Within r2SCAN, the (201) surface of Mg4SiS6 [Cc] is found to have a surface energy of 0.5 J/m^2.
the (111) BiInNb6 surface [Pm-3, no. 200] was studied in r2SCAN, where its surface energy equals 1.9 J/m^2.
C2TaU [R-3m, no. 166] was studied in r2SCAN+rVV10, where its modulus of rigidity equals 157 GPa and its tensile modulus equals 383 GPa.
Sc5Zr3N8 [R-3m] was studied in r2SCAN, where its formation enthalpy equals -2.1 eV/atom.
AuInSe3Zn [Cm, no. 8] was studied in r2SCAN+rVV10, where its formation enthalpy equals -0.5 eV/atom.
Within HSE06, orthorhombic LaO3Sc is found to have a calculated minimum direct energy gap of 5.86 eV. When it is measured, the band gap is 6.0 eV (onset of optical conductivity).
Within HSE06 with spin-orbit coupling where it matters, averaged at 300 K, over all directions, Ga2InN3 [Cmc21, no. 36] is found to have a direction-averaged hole mass from HSE06 of 1.43 m_0.
Ga3NiSr [I4mm, no. 107] was studied in r2SCAN, where its magnetic moment equals 0.0 Bohr magnetons per atom.
CeMnSn [C2/m, no. 12] was studied in r2SCAN, where its modulus of rigidity equals 46 GPa and its tensile modulus equals 113 GPa.
Ru5Sc4Ta [P4/mmm, no. 123] was studied in r2SCAN, where its volume per atom equals 16 Å3/atom.
Within r2SCAN, the (102) Pb3TlY2 surface [Amm2, no. 38] is found to have a surface energy of 0.7 J/m^2.
A Cd_Y center in LaO4Y [Cm, no. 8] was studied in the study of a defect (r2SCAN, against HSE06's band edges, with one trapped carrier's self-interaction removed), where its E_f(defect) at EF = (EV + EC)/2 for the most favorable chemical potentials equals -0.25 eV.
Within the study of doping limits (r2SCAN, against HSE06's band edges), HoO4Sb [P-1, no. 2] is found to have a CBM energy minus n-type Fermi-level pinning energy of -0.01 eV and a VBM-referenced Fermi energy at the hole-doping limit of 1.64 eV.
Within r2SCAN, GaMg2N4Sb [Pmn21, no. 31] is found to have an average electron effective mass of 0.21 m_0.
Ag40FMg16Sn8 [Cm, no. 8] (nonmagnetic calculation) was studied in r2SCAN, where its formation enthalpy equals -0.1 eV/atom.
Within r2SCANh, Li16PdS32Tl15Zn16 [P1, no. 1] is found to have a formation enthalpy of -0.9 eV/atom.
Within r2SCAN+rVV10, Ba2O7Si2Zn [C2/c, no. 15] is found to have a modulus of rigidity of 36 GPa and a tensile modulus of 96 GPa.
Within r2SCAN, the (110) surface of La6MgCo2 [Immm] (no spin) is found to have a work function Φ of 3.0 eV.
Within HSE06+D3, Ga2TeSe2 [I41md] is found to have a magnetic moment of 0.0 Bohr magnetons per atom.
Within r2SCAN, SrTa2O3(PO4)2 [R-3m] is found to have a modulus of rigidity of 59 GPa and a tensile modulus of 146 GPa.
Within r2SCAN, the (131) CuEr2KSe4 surface [Cmcm, no. 63] is found to have a surface energy of 0.6 J/m^2.
Within r2SCAN+rVV10, the (100) surface of Cu2HgSnTe3Se [Cm] is found to have a surface energy of 0.5 J/m^2.
Within HSE06, S3Sr2Zn [Pnma, no. 62] is found to have a calculated E_gap of 3.3 eV.
BaCuO2(O2) [P-1] was studied in r2SCAN+U, where its K0 equals 48 GPa.